Calculated properties

r2SCAN predicts that lutetium metaphosphate (R32, #155) has an average volume per atom of 19.4 Å³/atom. When LuP3O9 (Cc) is measured, the volume is 14.19 Å³/atom (293 K, diffraction).
PBE gives intermetallic Ni3Sn (Pmmn, #59) an average volume per atom of 13.0 Å³/atom. Measurements on Ni3Sn (Fm-3m) find a volume of 13.37 Å³/atom (diffraction).
PBEsol predicts that Co3NiBeB3 (Pmc21) has an average volume per atom of 7.8 Å³/atom.
r²SCANh gives Ra2AcTaO6 (radium actinium tantalum oxide) (C2/m, #12) an average volume per atom of 17.3 Å³/atom.
r2SCAN predicts that LaRu4Sb12 (lanthanum ruthenium antimonide) (Im-3, #204) has an average volume per atom of 23.9 Å³/atom.
r2SCAN predicts that Mn2CrTiS6 (manganese chromium titanium sulfide) (C2, #5) has an average volume per atom of 18.4 Å³/atom.
r²SCAN+rVV10 predicts that NaCaP (sodium calcium phosphide) (F-43m, #216) has an average volume per atom of 25.5 Å³/atom.
r²SCAN+rVV10 predicts that PdK2ClF3 (Amm2, #38) has an average volume per atom of 19.0 Å³/atom.